DFT results

With HSE06, we obtain for a (100)-oriented film of WRh2Cu (~8 Å thick ({110} of the parent tetragonal lattice), outermost Cu replaced by Ag) a work function of 4.82 eV.

Calculations on the (0 0 1) surface of BaZnCl4 (No. 60) (10.2 Å thin film) with PBEsol yield a calculated minimum direct band gap of 4.830 eV.

Calculations on the (0 1 0) surface of CdZn2Se3 (No. 9) (18.4 Å thin film) with HSE06 yield an ionisation energy of 6.24 eV.

With HSE06, we obtain for Zr4AuSnC2 (No. 187) a density of electronic states g(E) within roughly 0.4 eV on either side of the Fermi level of 0.449 states/eV per atom.

With PET-MAD-S 1.6+D3(BJ) (machine-learned potential), we obtain for RaSb2O6 (P-31m) (remark: without LO-TO splitting) a highest phonon wavenumber at q = 0 (without LO–TO splitting) of 640 cm-1.

With PET-MAD-S 1.6 (machine-learned potential), we obtain for K4MgCdSn2 (P-6m2) an enthalpy of formation of -0.24 eV atom⁻¹.

With HSE06, we obtain for the (11-20) surface of Cr2GaN (R3m) (8.5 Å film) a net spin moment of 1.22 μB per atom.

Calculations on the (1 1 0) surface of Sr4CaTe5 (No. 139) (6.6 Å thin film) with r2SCAN yield an ionisation energy of 4.90 eV.

Calculations on N substituting for O (3-fold site) in PdAgO3 (Cmmm) (1 in 18) with LDA yield a density of electronic states g(E) within roughly 0.4 eV on either side of the Fermi level of 0.382 states/eV per atom.

With optB86b-vdW, we obtain for RhPCl2 (No. 156) a direction-averaged hole mass m_h (harmonic mean) of 1.404 m0.

With HSE06, we obtain for Mg on the Si site (6-fold site) in gamma-Si3N4 (doped with 16.7% magnesium) a calculated maximum bandgap in the neighbourhood of the Fermi energy of 2.290 eV, a calculated E_gap (HOMO-LUMO) of 0.000 eV, a net μ_spin per cell of 2 μ_B and a maximum site-projected spin moment of 0.257 μ_B. Experimentally, undoped Si3N4 (Fd-3m) has a band gap of 4.85 eV (powder, soft X-ray emission and absorption).

With r2SCAN, we obtain for a neutral Ni-on-Co antisite in CoNi (No. 164) (36-atom supercell) a mean outward relaxation of the nearest neighbours around the defect of 0.000 angstrom and a largest atomic shift in the host crystal of 0.008 angstrom.

Calculations on the (1 0 0) surface of In3AsSSe2 (No. 31) (4.1 Å thin film) with HISS (remark: doubtful: it includes the strain energy of another functional's geometry) yield a surface energy σ of 0.35 J/m^2.

With r2SCAN, we obtain for the (0 1 0) surface of CuGeO3 (No. 14) (6.8 Å thin film) a calculated electronic band gap of 1.11 eV. As measured, bulk CuGeO3 (orthorhombic chain germanate, Pmma) has a band gap of 3.5 eV (optical absorption).

With HSE06, we obtain for the (1 0 1) surface of PdAuAl4 (No. 123) (6.9 Å thin film) (remark: doubtful: it includes the strain energy of another functional's geometry) a surface energy σ of 1.24 J/m^2.

With r2SCAN, we obtain for Mg2ScPd3 (No. 123) an a of 3.251 angstrom and a c lattice constant of 9.373 angstrom.

With PBEsol, we obtain for the (11-20) surface of Be2Hf (No. 191) (5.6 Å thin film) a surface energy σ of 2.70 J/m^2.

With PET-OMAD-S (machine-learned potential), we obtain for Zr5TiSi4 (No. 83) an average volume per atom of 17.7 Å^3/atom.

With PET-OMat-S (machine-learned potential), we obtain for BaCaPt (No. 129) an average volume per atom of 31.9 Å^3/atom.

With r2SCAN, we obtain for Sb substituting for P in FePdP (P4/nmm) (1 in 8) a near-E_F spin polarization of -53.38 %, a net μ_spin per cell of 7.514 μ_B and a maximum site-projected spin moment of 1.591 μ_B.

With r2SCAN+SOC, we obtain for a neutral Ir vacancy in SrIrIn6 (Pmma) (32-atom cell, from the pure elements) (remark: doubtful: it includes the strain energy of another functional's geometry) a formation enthalpy of 1.41 eV.

Calculations on the (1 0 0) surface of Mo3Al8 (No. 12) (4.5 Å thin film) with HSE06 (remark: doubtful: it includes the strain energy of another functional's geometry) yield a surface energy σ of 2.33 J/m^2.

Calculations on Bi substituting for Ge in YGeS (I4/mmm) (1 in 10) with AM05 (remark: doubtful: it includes the strain energy of another functional's geometry) yield a ΔE_sub of 0.01 eV.

Calculations on a neutral Ni vacancy (5-fold site) in Sr2CuNi3Sb4 (P-4m2) (30-atom cell) with r2SCAN yield a density of electronic states g(E) within roughly 0.4 eV on either side of the Fermi level of 0.470 states/eV per atom.